Computed values

Q: What does LDA give for Si3C2 (space group #8) ((001) plane strained biaxially by +1.6%)?
A: The computed E_gap is 0.00 eV.

Task: estimate the r²SCAN result for Ba4GeS5 (space group #79).
Answer: computed E_gap 2.54 eV

Task: estimate the rev-vdW-DF2 result for ordered Cs0.5Rb0.5AlS2 (space group #5).
Answer: computed E_gap 3.19 eV

Q: What does B3PW91 give for B20 RuGe (under uniaxial strain of +1% in the [110] direction, other dimensions fixed) (remark: doubtful)?
A: The computed E_gap is 0.98 eV.
In experiments on unstrained RuGe (B20 cubic, P213), the band gap is 0.15 eV (ceramic, electrical resistivity).